PBEsol predicts that the (010) surface of Li2RuSb2 (space group Cmcm) (7.0 Å film) has a γ_surf of 0.18 J/m2.
PW91 gives a film with its surfaces parallel to the (100) planes of Pd1 Sn1 (roughly 9 Å in thickness, outermost Sn sites occupied by Bi) a work function φ of 4.20 eV.
PBE predicts that TiVSi4 (space group F222) has a V/N of 13.5 Å³ per atom.
PBEsol predicts that N2 Si1 Zn1 (space group P3m1, No. 156) has a V/N of 10.4 Å³ per atom.
HSE06@PBE gives an Al1 B1 N1 P1(11-20) slab (space group P3m1, No. 156) (film thickness 6.3 Å) a conduction band minimum below the vacuum level of 3.03 eV.
r2SCAN predicts that Nb1 Ni1 Si1 (space group F-43m, No. 216) (remark: doubtful) has a DOS near E_F (about ±0.4 eV) of 0.793 states/eV per atom.
PBE predicts that the (110) surface of Ti2CN (space group P4/mmm) (6.4 Å film) has a γ_surf of 1.40 J/m2.
PBE gives a Co1 Fe1 Sc1 Ta1(110) slab (space group P4mm, No. 99) (film thickness 8.7 Å) an average nearest-neighbor distance of 2.527 Å, a slab thickness d between the centres of the outermost atoms of 6.954 Å and a shortest interatomic contact of 2.400 Å.
r2SCAN+D3(BJ) gives an As2 Ga1 In1(11-20) slab (space group P3m1, No. 156) (film thickness 4.2 Å) an IP of 5.68 eV.
r2SCAN predicts that a Ni3 Ta1(001) slab (space group Pmmn, No. 59) (film thickness 9.0 Å) has a work function φ of 4.42 eV.
Experimentally, Se2 Si1 (Ibam) has a volume of 28.28 Å³/atom (diffraction). PBEsol gives Se2 Si1 (space group I-42d, No. 122) a V/N of 25.4 Å³ per atom.
optB88-vdW gives a neutral Al monovacancy (4-fold site) in Al4 Cu1 Pt1 (space group R-3m, No. 166) (24-atom supercell, elemental reference states) (remark: doubtful: it includes the strain energy of another functional's geometry) a ΔE_f of 1.83 eV.
PBEsol predicts that a neutral B interstitial in CsRbB2C14 (space group Cm) (36-atom cell, from the pure elements) has a ΔE_f of 5.81 eV.
optB88-vdW gives a S-for-C substitution (site 2 of 2) in C3 Nb1 Ta2 (space group C2/m, No. 12) (1/15 substitution) a DOS near E_F (about ±0.4 eV) of 0.347 states/eV per atom.
PBE predicts that an Ir-for-Ru substitution in Ni1 Ru1 Si4 (space group P4/mmm, No. 123) (1/4 substitution) has a DOS near E_F (about ±0.4 eV) of 0.313 states/eV per atom.
rSCAN gives β-Ti3Au (space group Pm-3n, No. 223) a DOS near E_F (about ±0.4 eV) of 1.005 states/eV per atom.